Simulation summary

Formula & Symmetry & System & measured & Functional & Remark & Result \\
\hline
Fe9Pt2Pd & P4/mmm & +3% biaxial strain in the (100) plane & - & EAM (force field) & - & atomic volume 12 Å³/atom \\
HfV4C3 & P63/mmc & -1% uniaxial strain along [0001] & - & PET-MAD-S 1.6 (machine-learned potential) & - & atomic volume 11 Å³/atom \\
tetragonal HfGeN$_{2}$ & P4/mmm & - & - & r2SCAN meta-GGA & - & atomic volume 12 Å³/atom \\
rutile zinc difluoride & - & biaxially strained by +2.4% in the (001) plane & - & DFT (PBE) & - & strain energy per atom 4.179 meV/atom; mean in-plane stress (negative in compression) 2.597 GPa \\
SiSn & Fm-3m & - & - & DFT (PBE) & - & DOS at the Fermi level 0.547 states/eV per atom; average Fermi velocity 12.71 10⁵ m/s; ΔE (vs. Cm phase) 6.57 meV/atom \\
tetragonal Li$_{2}$MgSb & P4/mmm & constrained to the Li$_{2}$MgBi lattice & - & DFT (PBE) & - & Debye temperature from elastic wave velocities 329.3 K \\
tetragonal CdMnTe$_{2}$ & I$\bar{4}$2d & - & - & HSE06 hybrid DFT & not the ground state & magnetic moment 1.2 μB per atom \\
tetragonal nickel monoxide & P4$_{2}$/mmc & - & NiO (Fm-3m): volume 9.08 Å³/atom (diffraction) & DFT (PBE) & - & atomic volume 10 Å³/atom \\
orthorhombic Nb$_{2}$Se$_{5}$ & Pmmn & - & - & SevenNet-0 (machine-learned potential) & - & bulk modulus 55 GPa \\
orthorhombic HfZrTi$_{2}$Se$_{8}$ & Pmm2 & - & - & MACE-MPA-0 (machine-learned potential) & - & lowest zone-centre optic mode frequency (negative when imaginary) -106.1 1/cm \\
monoclinic ordered Zr$_{0.25}$Ti$_{0.75}$O$_{2}$ & P2/m & biaxially strained by -1.5% in the (100) plane & - & GFN1-xTB (tight binding) & - & electron effective mass 1.56 m0 \\
tetragonal Sr$_{2}$ZrSnO$_{6}$ & P4/mmm & constrained to the Ba$_{2}$ZrSnO$_{6}$ lattice & - & AM05 & doubtful & electron effective mass 0.39 m0 \\